At the GGA-PBEsol level, rutile SnO2 (space group P42/mnm) shows a me* of 0.18 mₑ. In the lab, it shows an electron mass of 0.24 m_e (rutile).

According to GGA-PBEsol, ordered CdSe0.5Te0.5 (space group R-3m, #166) (remark: doubtful: it includes the strain energy of another functional's geometry) has an enthalpy of formation of -0.3 eV per atom.

According to GW (G0W0@PBE), Al3 As2 P1 (space group P3m1, #156) has a calculated direct gap Eg,dir of 2.835 eV.

According to PET-OMAD-S (machine-learned potential), Bi3 Sr4 (space group I-43d, #220) has a V/N of 36 Å3/atom. As measured, it has a volume of 36.81 Å³/atom (diffraction).

According to PBE+D3(BJ), Cl6 Hf1 Mo1 (space group P312, #149) (P = 3 GPa) has a V/N of 21 Å3/atom.

At the GGA-PBEsol level, Cu1 Os1 Zr2 (space group P4/mmm, #123) ([110] axis strained uniaxially by +0.8%) (remark: doubtful: the differences between the cells may be largely numerical noise or rounding) shows a DOS near EF (about ±0.2 eV) of 0.804 states/eV per atom and an average band velocity magnitude at EF of 3.275 10⁵ m/s.

At the r2SCAN meta-GGA level, Ru5Co (space group P-3m1) (+3% biaxial strain in the (0001) plane) shows a net magnetization of 0.3 μB/atom.

At the GGA-PBE level, ordered AgCl0.5Br0.5 (space group P4/mmm, #123) shows a density ρ of 6.339 g cm⁻³, an average nearest-neighbor distance of 3.026 Å, a length of lattice vector a of 3.518 Å, a cell length c of 7.007 Å and a ⟨dNN⟩ (Ag site, 14-fold coordination) of 3.245 Å.